First-principles data

compound	symmetry	system	measured	functional	remark	result
Nb5RuGe2	P-4m2, no. 115	-	-	MS-B86bl	doubtful: it includes the strain energy of another functional's geometry	formation energy per atom -0.42 eV/atom
Rh3Ir	I4/mmm, no. 139	-	-	hybrid DFT (HSE06)	-	mean density of states in a window of roughly ±0.4 eV centred on E_F 0.879 states/eV per atom
Fe3AlSiGe	P4/mmm, no. 123	periodic 1/1 multilayer	-	DFT-LDA	doubtful: it includes the strain energy of another functional's geometry	formation energy per atom -0.45 eV/atom
Y2H2ClI3	P3m1	-	-	MACE-MPA-0+D3(BJ) (machine-learned potential)	-	single-crystal elastic constant C44 8.44 GPa; ν (Hill average) 0.225
LaGaTe2	Pmn21	-	-	DFT (r2SCAN)	-	formation energy per atom -1.26 eV/atom
W6SnPb	Pm-3, no. 200	periodic 1/1 multilayer	-	DFT (r2SCAN)	doubtful: two programs disagree under PBEsol	extinction coefficient at 589 nm 3.127
Mn2FeIr2CoGa2	P-4m2, no. 115	-	-	DFT-LDA	-	mean density of states in a window of roughly ±0.4 eV centred on E_F 0.779 states/eV per atom; spin polarization P close to the Fermi level 65.73 %; maximum spin magnetic moment on a single atom 2.870 μB
Zr3Ru2Ir	P4/mmm	-	-	PBEsol+DMFT	-	largest screened d-shell local moment in the paramagnetic phase 0.097 μB; highest instantaneous on-site magnetic moment of the d electrons 1.476 μB; quasi-particle mass in units of the bare band mass 1.074
scheelite-type SrMoO4	I41/a	-	-	MS-PBEl	-	orientationally averaged effective hole mass (harmonic average) 2.601 m_e
KAuAl2O4	P-3m1, no. 164	periodic 2/2 multilayer	-	DFT (r2SCAN)	-	CBM effective mass 0.85 m_e
V4C2SnGe	P-3m1, no. 164	periodic 2/2 multilayer	-	PET-MAD-S 1.6 (machine-learned potential)	-	bulk modulus B 147 GPa
germanium(IV) sulfide (GeS2)	P21/c, no. 14	-	GeS2 (amorphous): optical gap 3.2 eV (298 K, approximate)	r2SCAN-L	-	calculated band-gap energy 2.72 eV
ordered Mo0.5W0.5O3	P3, no. 143	periodic 1/1 multilayer	-	DFT (PBEsol)	-	formation energy per atom -2.03 eV/atom
gadolinium indate (GdInO3)	P3m1, no. 156	periodic 1/1 multilayer	-	DFT (PBEsol)	-	formation energy per atom -2.51 eV/atom
HfPdRuCu	P4/mmm, no. 123	periodic 2/2 multilayer	-	DFT (r2SCAN)	-	mean density of states in a window of roughly ±0.4 eV centred on E_F 0.460 states/eV per atom
rock-salt cadmium(II) telluride	-	-	-	TPSS	-	mean density of states in a window of roughly ±0.4 eV centred on E_F 0.446 states/eV per atom
C15 ZrV2	Fd-3m	-	band gap 0 eV (a metal, no gap)	DFT-LDA	-	calculated band-gap energy 0.00 eV
CuRuAl2	P4/mmm, no. 123	periodic 3/3 multilayer	-	DFT (r2SCAN)	-	mean atomic volume 13.1 Å³ per atom
MnPd2Pt2Ni3	I4mm, no. 107	periodic 1/1 multilayer	-	vdW-DF2	doubtful: it includes the strain energy of another functional's geometry	formation energy per atom 0.03 eV/atom
HgAsP	Pmma, no. 51	periodic 1/1 multilayer	-	hybrid DFT (HSE06)	doubtful: it includes the strain energy of another functional's geometry	formation energy per atom 0.08 eV/atom
LaTaFeSn2	Cmmm, no. 65	periodic 2/2 multilayer	-	DFT (r2SCAN)	-	mean density of states in a window of roughly ±0.4 eV centred on E_F 0.559 states/eV per atom; spin polarization P close to the Fermi level -3.68 %; maximum spin magnetic moment on a single atom 2.975 μB
SrCaMgH6	P-3m1, no. 164	periodic 2/2 multilayer	-	DFT-LDA	doubtful	CBM effective mass 0.41 m_e
MgCu2SnSe2S2	P2	1 + 1 superlattice	-	hybrid DFT (HSE06)	-	calculated band-gap energy 0.78 eV
NbSeS	P3m1	4 + 4 superlattice	-	r2SCAN+D3(BJ)	-	mean density of states in a window of roughly ±0.4 eV centred on E_F 0.525 states/eV per atom
NiPtAuZn	P4/mmm, no. 123	periodic 1/1 multilayer	-	AM05	doubtful: it includes the strain energy of another functional's geometry	formation energy per atom -0.20 eV/atom
Ca2Al2Ga2SnGe	Cmmm, no. 65	periodic 1/1 multilayer	-	DFT (r2SCAN)	-	mean density of states in a window of roughly ±0.4 eV centred on E_F 0.401 states/eV per atom
Nb2Ru3Ge2	R3m, no. 160	-	-	DFT (PBEsol)	-	mean atomic volume 15.6 Å³ per atom
USbSe	P4/nmm, no. 129	-	ordered moment 1.5 μB (ZrSiS type, for U)	hybrid DFT (HSE06)	-	mean density of states in a window of roughly ±0.4 eV centred on E_F 0.371 states/eV per atom; spin polarization P close to the Fermi level 65.43 %; maximum spin magnetic moment on a single atom 2.551 μB
rock-salt lead(II) selenide	Fm-3m, no. 225	-	band gap 0.18 eV (rocksalt, 82 K, optical absorption)	hybrid DFT (HSE06)	-	calculated band-gap energy 0.73 eV
Ba2Zn	I4/mmm, no. 139	-	-	hybrid DFT (HSE06)	-	mean density of states in a window of roughly ±0.4 eV centred on E_F 0.793 states/eV per atom
MnCu2Ag2ZnAl2	P4mm, no. 99	periodic 1/1 multilayer	-	PET-OMat-S (machine-learned potential)	-	bulk modulus B 106 GPa
NdGa2Sb	P4/mmm	-	-	MS1	doubtful: the cells may be in different spin or electronic states, so their differences needn't come from the stated change	mean density of states in a window of roughly ±0.4 eV centred on E_F 0.850 states/eV per atom; spin polarization P close to the Fermi level 49.53 %; maximum spin magnetic moment on a single atom 2.894 μB